[DFT-PBE] Cs2HgO2 (I4/mmm), neutral O vacancy, under -2% of biaxial strain in the (001) plane, 25-atom cell: average outward breathing displacement of the defect's nearest neighbours = -0.082 Å, maximum displacement of a host atom from its unrelaxed position = 0.168 Å
[optB88-vdW] Pt4S4Te3Se, 2D sheet (remark: doubtful): CBM depth below vacuum = 5.47 eV
[DFT (LDA)] AlPt, (001)-oriented film, about 7 Å thick, with Ge for the outermost Al: vacuum work function = 4.90 eV
[DFT-HSE06] Cs2PtI6 (Fm-3m), Al substituting for Pt, 1 in 4 (remark: doubtful: the k-mesh, or the interpolation on it, may be too coarse): computed largest spacing between adjacent energy levels near the Fermi level = 0.834 eV, net spin magnetic moment per cell = 1 Bohr magnetons, max. atomic spin moment ms = 0.069 Bohr magnetons; vs observed: undoped Cs2PtI6 (Fm-3m): optical gap = 1.3 eV (powder, UV-vis-NIR with integrating sphere)
[DFT-PBE] Ti2ZrPb3O9 (Cmm2, #35), neutral Zr-on-Ti antisite defect, 30-atom cell: maximum displacement of a host atom from its unrelaxed position = 0.135 Å
[DFT (LDA)] Heusler Ni2MnGe(1 1 0), 8.2 Å film: D(E) averaged from about 0.2 eV below to about 0.2 eV above EF = 0.654 states/eV per atom, electron spin polarization in an energy window around EF = -22.20 %, max. atomic spin moment ms = 4.213 Bohr magnetons
[DFT-PBEsol] AlGa4N3P2 (R3m, #160): unit-cell edge length a = 3.417 Å, c-axis length = 42.59 Å, density ρ = 4.742 g/cm³, mean nearest-neighbor separation = 2.032 Å, shortest nearest-neighbor distance = 1.885 Å
[HSE06@PBE] Ta2O5(0 1 0) (Cmmm, #65), 6.4 Å film: CBM depth below vacuum = 2.97 eV; vs observed: Ta2O5 (phase not stated): electron affinity = 3.3 eV
[RPBE] Sn2GeSi(11-20) (R3m, #160), 4.3 Å film, hydrogen-capped: CBM depth below vacuum = 3.24 eV
[DFT (LDA)] BiSb3S3Te3 (Cm, #8), 2D sheet, 2 layers (remark: doubtful): CBM depth below vacuum = 4.93 eV
[DFT-r2SCAN] GaSb(1 0 0) (I-4m2, #119), 8.2 Å film: specific surface energy = 0.45 J m-2
[DFT-PBEsol] HfZrO4 (P21), (100) surface, 10.1 Å film: mean nearest-neighbor separation = 2.051 Å, vertical distance between the film's topmost and bottommost nuclei = 9.250 Å, shortest nearest-neighbor distance = 1.957 Å